Calculated properties

Compound & Symmetry & Case & Functional & Remark & Result & lab value \\
\hline
La2TlTe & Cmcm & - & DFT (PBEsol) & - & volume 32 Å³/atom & - \\
TiPtCu4 & F-43m & - & EAM (force field) & without LO-TO splitting & highest zone-center phonon frequency 408 cm-1 & - \\
MgHg2Zn2Se5 & I-4m2 & - & PET-OMAD-S (machine-learned potential) & - & elastic constant C44 23.27 GPa; Poisson's ratio (Hill average) 0.354; longitudinal speed of sound in a polycrystal 3.527 km/s; transverse speed of sound in a polycrystal 1.678 km/s; elastic Debye temperature 190.8 K & - \\
Rb2HfBr4I2 & C2/m & - & DFT (r2SCAN) & - & formation energy -1.8 eV/atom & - \\
AuNi3 & Pm-3m & on the lattice of AuCu3 & DFT (PBEsol) & - & lowest optical phonon at the zone centre (negative if imaginary) 121.3 cm⁻¹ & - \\
Zr3S5Te & P3m1 & ε_[11-20] = +3%, uniaxial & HSE06+D3(BJ) & - & calculated band gap 0.0 eV & - \\
S & Cmme & at 2 GPa & rVV10 & without LO-TO splitting & highest zone-center phonon frequency 706 cm-1 & S (Fddd) at ambient pressure: highest zone-centre phonon = 476.8 cm⁻¹ (vibrational spectroscopy below 20 K) \\
Pb4GeSn3 & Amm2 & -0.8% biaxial strain in the (010) plane & hybrid DFT (HSE06) & - & density of states within about 0.2 eV of the Fermi level 0.108 states/eV per atom; energy relative to the unstrained cell 1.060 meV/atom; mean in-plane stress, positive in tension -0.581 GPa & - \\